Calculated properties

At the DFT-HSE06 level, VGaMn₃Se₈ (space group R3m, #160) (ε_biax = +1% in the (0001) plane, all other strains zero) (remark: doubtful) shows a magnetization M of 0.5 μB per atom.
According to DFT-HSE06, VMnAl2 (space group P4/mmm) (+1.5% biaxial strain in the (001) plane) has a magnetization M of 0.9 μB per atom.
At the DFT-r2SCAN level, Fe2Pt (space group P-3m1) (at 5 GPa) shows a magnetization M of 2.2 μB per atom.
At the HSE06+D3(BJ) level, C₃₀H₁₆N₉ (space group P1̄, #2) (under 2 GPa) (remark: doubtful: the run may have ended in a false, metastable or unconverged electronic or spin state) shows a magnetization M of 0.0 μB per atom.
According to optB88-vdW, Co₅Pt₂Fe₂Mn (space group P4mm, #99) has a magnetization M of 1.7 μB per atom.
At the DFT-HSE06 level, MnLaOTe₂ (space group C2/m, #12) shows a magnetization M of 0.8 μB per atom.
At the DFT-PBEsol level, AuHgNi₁₀ (space group C2/m, #12) shows a magnetization M of 0.4 μB per atom.
According to DFT (LDA), Pt7Ni4 (space group P-1) has a magnetization M of 0.4 μB per atom.
According to DFT-HSE06, MgMn3SeTe3 (space group Amm2) (on the lattice of MgZn3SeTe3) has a magnetization M of 1.9 μB per atom.
At the HSE12 level, FeCs₂BrF₆ (space group I4/mmm, #139) shows a magnetization M of 0.5 μB per atom.
According to TM, VSn2PtTe8 (space group P-3m1) has a magnetization M of 0.1 μB per atom.
According to r²SCAN+rVV10, L12 CrPd3 (space group Pm-3m) (+1.6% biaxial strain in the (001) plane, other dimensions held) has a magnetization M of 0.0 μB per atom.
At the DFT-PBEsol level, MnMgRb₂F₆ (space group P4/mmm, #123) (biaxially strained by +1.5% in the (001) plane) (remark: not the ground state) shows a magnetization M of 0.5 μB per atom.
According to DFT-HSE06, monoclinic double perovskite CrSr₂SbO₆ (space group C2/m, #12) (120-degree spiral spin configuration) has a magnetization M of 0.0 μB per atom.
According to DFT-r2SCAN, ZnIrCa₂O₆ (space group C2/m, #12) has a magnetization M of 0.3 μB per atom.
At the TASK level, MnTlNaH₆ (space group F4̄3m, #216) (remark: not the ground state) shows a magnetization M of 0.3 μB per atom.
According to SOGGA, MnPt7Si2 (space group I4/mmm) (-3% uniaxial strain along [001], other dimensions held) has a magnetization M of 0.4 μB per atom.
At the DFT-PBEsol level, SnCoIrCr (space group F4̄3m, #216) shows a magnetization M of 1.0 μB per atom.
At the DFT-r2SCAN level, MnFe14Al (space group Cmmm) shows a magnetization M of 2.3 μB per atom.
At the DFT (LDA) level, PdUSb₂ (space group P4/nmm, #129) (biaxially strained by +3% in the (001) plane) shows a magnetization M of 0.0 μB per atom.
According to MS2, ordered BaMo₀.₅W₀.₅O₃ (space group Fm3̄m, #225) (remark: doubtful: the cell isn't fully relaxed) has a magnetization M of 0.2 μB per atom.
According to HLE17, cesium manganese trichloride (space group Pm3̄m, #221) has a magnetization M of 0.0 μB per atom.
According to DFT-r2SCAN, NiAg4Cu3 (space group C2/m) (on the lattice of Ag4PtCu3) has a magnetization M of 0.0 μB per atom.
According to DFT-r2SCAN, Fe2AlB2 (space group Cmmm) (+1.6% biaxial strain in the (001) plane) has a magnetization M of 0.6 μB per atom. When unstrained Fe2AlB2 (orthorhombic Fe2AlB2 type, Cmmm) is measured, the saturation moment per atom is 0.5 μB (powder, SQUID magnetometry).